We ran vdW-DF-cx on Ti₂Rh₂In (P4/mbm) (with the lattice vectors of Ti₂Co₂In) and found that its DOS near EF (about ±0.2 eV) is 0.633 states/eV per atom.

When InAl₂N₂As (P3m1) (with the lattice vectors of InAl₂N₂P) is calculated with AM05, the DOS near EF (about ±0.2 eV) is 0.106 states/eV per atom.

When Fe₂In₃ (P-3m1) (+2% (0001) biaxial strain, out-of-plane dimension fixed) is calculated with AM05, the DOS near EF (about ±0.2 eV) is 0.515 states/eV per atom, the spin polarization P close to the Fermi level is -44.68 % and the maximum spin magnetic moment on a single atom is 2.291 μB.

We ran HSE06 on BaPbTaNbO₆ (F-43m) and found that its DOS near EF (about ±0.2 eV) is 0.290 states/eV per atom.

We ran PBEsol on Na₂LiNiH₆ (Fm-3m) (at a pressure of 3 GPa) and found that its DOS near EF (about ±0.2 eV) is 0.254 states/eV per atom.

When Zr₂CuAl (P4/mmm) is calculated with PBEsol, the DOS near EF (about ±0.2 eV) is 0.565 states/eV per atom, the ⟨vF⟩ is 3.783 10⁵ m/s, the polycrystalline shear modulus in the Voigt-Reuss-Hill approximation is 53.15 GPa, the Young's modulus E in the Hill approximation is 138.7 GPa, the elastic tensor component C11 is 164.1 GPa and the elastic tensor component C12 is 82.55 GPa.

When MgZnSiAl₂ (I4mm) (with the lattice vectors of MgZnGaAl₂) is calculated with r2SCAN+SOC, the DOS near EF (about ±0.2 eV) is 0.382 states/eV per atom.

We ran rMS-RPBEl on Sn₂Ge (Fm-3m) and found that its DOS near EF (about ±0.2 eV) is 0.404 states/eV per atom and its ⟨vF⟩ is 9.627 10⁵ m/s.

When AgZrNO (P4/mmm) (at a pressure of 2.5 GPa) is calculated with PBEsol, the DOS near EF (about ±0.2 eV) is 0.223 states/eV per atom and the ⟨vF⟩ is 6.444 10⁵ m/s.

We ran HSE06 on Ni7Ge (Fm-3m) and found that its DOS near EF (about ±0.2 eV) is 0.355 states/eV per atom, its spin polarization P close to the Fermi level is -30.97 % and its maximum spin magnetic moment on a single atom is 0.841 μB.

We ran MS-B86bl on Co2Cu3In5 (P3m1) and found that its DOS near EF (about ±0.2 eV) is 0.523 states/eV per atom, its spin polarization P close to the Fermi level is -31.95 % and its maximum spin magnetic moment on a single atom is 1.556 μB.

When Y₄AsP₂Se (P2/m) is calculated with r2SCAN, the DOS near EF (about ±0.2 eV) is 0.208 states/eV per atom, the polycrystalline shear modulus in the Voigt-Reuss-Hill approximation is 60.99 GPa, the Young's modulus E in the Hill approximation is 148.4 GPa, the Poisson's ratio νH in the Hill approximation is 0.216, the isotropic aggregate VP is 5.785 km/s and the shear sound speed (polycrystalline) is 3.481 km/s.

When Pb₂FeTaO₆ (P4/mmm) ((110) in-plane biaxial strain of -1.2%) is calculated with r2SCAN+SOC (remark: not the ground state), the DOS near EF (about ±0.2 eV) is 0.100 states/eV per atom, the maximum spin magnetic moment on a single atom is 4.075 μB and the maximum on-site orbital magnetic moment (absolute value) is 0.026 μB. Experiment gives unstrained Pb2FeTaO6 (alloy, R3m) an ordered moment of 3.08 μB (for Fe, 10 K, neutron powder diffraction).

When Sn₃S₂Te₄ (P3m1) (ε = +4.5% along [11-20], all other strain components zero) is calculated with vdW-DF-C09, the DOS near EF (about ±0.2 eV) is 0.354 states/eV per atom.

When Ag₅Al₃ (C2/m) is calculated with PBEsol, the DOS near EF (about ±0.2 eV) is 0.256 states/eV per atom.

We ran r2SCAN on PtV2Te6 (C2/m) and found that its DOS near EF (about ±0.2 eV) is 0.638 states/eV per atom.

We ran rSCAN on Hf₅ZrRh₄ (P4/mmm) and found that its DOS near EF (about ±0.2 eV) is 0.729 states/eV per atom.

We ran r2SCAN on NbCo8 (I4/mmm) and found that its DOS near EF (about ±0.2 eV) is 0.931 states/eV per atom, its spin polarization P close to the Fermi level is -62.89 % and its maximum spin magnetic moment on a single atom is 1.748 μB.

When TiNb₂Ir₄Al (R-3m) is calculated with MS2, the DOS near EF (about ±0.2 eV) is 0.728 states/eV per atom.

We ran PBEsol+SOC on Sc2Ir2Zn (Immm) (on the lattice of Sc2Co2Zn) and found that its DOS near EF (about ±0.2 eV) is 0.611 states/eV per atom.

We ran r2SCAN on Ca₂CuO₃ (Immm) (at a pressure of 15 GPa) and found that its DOS near EF (about ±0.2 eV) is 0.108 states/eV per atom.

We ran r2SCAN+rVV10 on Sn₄HgSeTe₄ (I4mm) (+4.5% shear, axes [110] and [001]) and found that its DOS near EF (about ±0.2 eV) is 0.257 states/eV per atom.

We ran r2SCAN on W₂AlC (P6₃/mmc) (+2.25% shear, axes [11-20] and [0001]) and found that its DOS near EF (about ±0.2 eV) is 0.608 states/eV per atom, its E(ε) − E(0) is 2.970 meV atom⁻¹ and its shearing stress is 3.153 GPa.

When MoP2 (Cmc21) (at 6 GPa) is calculated with BEEF-vdW, the DOS near EF (about ±0.2 eV) is 0.168 states/eV per atom.